With HSE06, we obtain for ZnTi2Te4 in C2/m a density of states within about 0.2 eV of the Fermi energy of 0.560 states/eV per atom. With r2SCAN, we obtain for rhombohedral Zn2Cd3STe4 in R3m a ΔH_f of -0.55 eV/atom. Calculations on monoclinic cobalt platinum nickel silicide (CoPtNi6Si8) in Pm ((001) in-plane biaxial strain of -2%) with PET-OMat-S (machine-learned potential) yield a mean atomic volume of 12.3 Å³ per atom. With rVV10, we obtain for C20F18N4 in P-1 (remark: doubtful) an electron effective mass m* of 3.68 m₀. With MACE-MPA-0 (machine-learned potential), we obtain for TiPdPb in F-43m a frequency of the lowest Γ-point optical mode (negative values denote imaginary frequencies) of 121.2 cm^-1. With r2SCAN, we obtain for Ta5Cr4 in I4/mmm a ΔH_f of 0.15 eV/atom. With PBEsol, we obtain for Mg2CuInSe4 in P1 (P1 order with 50% unlike pairs) a relative energy vs. the Cm ordering with 46% heteroatomic pairs of 8.162 meV atom⁻¹. With PBEsol, we obtain for rhombohedral KHCl2 in R-3m a frequency of the lowest Γ-point optical mode (negative values denote imaginary frequencies) of 84.46 cm^-1, an ε_∞ (isotropic average) of 2.152, a polarization-averaged long-wavelength refractive index of 1.467 and a birefringence n_∥ − n_⊥ relative to the optic axis of 0.190. Calculations on cubic barium lutetium ruthenium oxide (Ba2LuRuO6) in Fm-3m (P-1 starting geometry) with HSE06 (remark: not the ground state) yield a mass per unit volume of 7.566 g cm⁻³, an average nearest-neighbor distance ⟨d_NN⟩ of 2.168 Å, an a-axis lattice constant of 8.280 Å and a smallest separation between any ruthenium atom and another atom of 1.947 Å. In experiments on it, a = 8.272 Å (diffraction). Calculations on Hf2Zr2S7Se in P3m1 (+2% uniaxial strain along [0001]) with MACE-MPA-0+D3(BJ) (machine-learned potential) yield a strain-induced change in total energy of 1.101 meV atom⁻¹ and a uniaxial stress (tension positive) of 0.736 GPa. Calculations on monoclinic Co2Pt3 intermetallic in C2/m (with the lattice vectors of Co2Ni3) with r2SCAN yield a net spin moment of 0.84 μB/atom. Calculations on orthorhombic lead cadmium tin sulfide (PbCdSn2S4) in Imma with PBEsol yield a mean atomic volume of 23.1 Å³ per atom.